Calculated properties

Si4S7O [P1] / HSE06 / volume: 21.7 Å³ per atom
InGa2BAsP3 [Cm] / HSE06 / volume: 19.8 Å³ per atom
Lu2BiSbO6 [R3] / rVV10 / volume: 15.7 Å³ per atom
Al8As3N5 [I-4m2] / PET-OMat-S (machine-learned potential) / volume: 14.7 Å³ per atom
wurtzite MgTe, -1% strain applied along the [11-20] axis / LDA / volume: 32.4 Å³ per atom; vs experimental value: unstrained MgTe (P63mc): volume 33.00 Å³/atom (diffraction)
Pt3Ni2Au [P4/mmm], under 10 GPa / SevenNet-0 (machine-learned potential) / volume: 14.0 Å³ per atom
LiTlBr2 [Cmcm] / LDA / volume: 26.9 Å³ per atom
rhombohedral LaCuO3 / HSEsol / volume: 11.1 Å³ per atom; vs experimental value: volume 11.54 Å³/atom (diffraction)
Li2PdAl [F-43m] / GGA-PBEsol / volume: 13.7 Å³ per atom; vs experimental value: volume 13.72 Å³/atom (diffraction)
Pb3SnSe4 [R-3m], -3% biaxial strain parallel to (0001) / HSE06 / volume: 28.0 Å³ per atom
Pt2Cu3Ag3 [Fmmm] / MS0 / volume: 14.2 Å³ per atom
BaSrCaB2O6 [Cm] / r²SCAN+D4 / volume: 13.1 Å³ per atom
Ni2SnSb [P-6m2] / HISS+SOC / volume: 16.6 Å³ per atom
SrPdF6 [Fm-3m] / HSE12s / volume: 19.6 Å³ per atom
Sm2ZnGa [P4/mmm] / HSE06 / volume: 24.6 Å³ per atom
Ag3PS4 [I-42m] / LDA / volume: 20.2 Å³ per atom; vs experimental value: Ag3PS4 (Pmn21): volume 21.32 Å³/atom (diffraction)
MgSnAsSb [R3m] / BEEF-vdW / volume: 32.3 Å³ per atom
PtTe [P63/mmc] / optB88-vdW / volume: 23.1 Å³ per atom; vs experimental value: volume 19.93 Å³/atom (diffraction)
CdGaAsO [R3m] / HSE06 / volume: 19.7 Å³ per atom
ordered PbSe0.5Te0.5 [P4/nmm], +2.4% biaxial strain parallel to (001) / SOGGA / volume: 31.9 Å³ per atom
Ag3Al [I4/mmm] / MS-PBEl / volume: 16.5 Å³ per atom
ordered In0.5Al0.5P [I-42d], -1.5% biaxial strain parallel to (001) / LAK / volume: 23.1 Å³ per atom
MgIn2 [Cmmm] / vdW-DF3-opt1 / volume: 23.8 Å³ per atom
CdCoCu4O6 [Pmm2] / GGA-PBEsol (remark: not the ground state) / volume: 10.8 Å³ per atom
ZrZnGa2 [P4/mmm], under 1.5 GPa / MS-PBEl / volume: 16.3 Å³ per atom
Li2TlPO4 [I-42m], -1.5% uniaxial strain along [100] / HSE06 / volume: 12.6 Å³ per atom
B20 MnSi [P2_13], +1.5% biaxial strain parallel to (001) / r²SCAN / volume: 12.1 Å³ per atom; vs experimental value: unstrained MnSi (P213): volume 11.82 Å³/atom (diffraction)
Mg3Ir2RhSn3 [P-62m] / HSE06 / volume: 17.7 Å³ per atom
ordered Mg0.2Hg0.6Zn0.2Te [R3m], -1.2% strain applied along the [11-20] axis / GGA-PBEsol / volume: 32.8 Å³ per atom
BaSr2As2 [P-3m1] / LDA / volume: 33.5 Å³ per atom
Ca2SrZr2O7 [I4/mmm] / BEEF-vdW / volume: 14.8 Å³ per atom
Hf2ZrTaTi8 [C2/m] / SevenNet-l3i5 (machine-learned potential) / volume: 18.8 Å³ per atom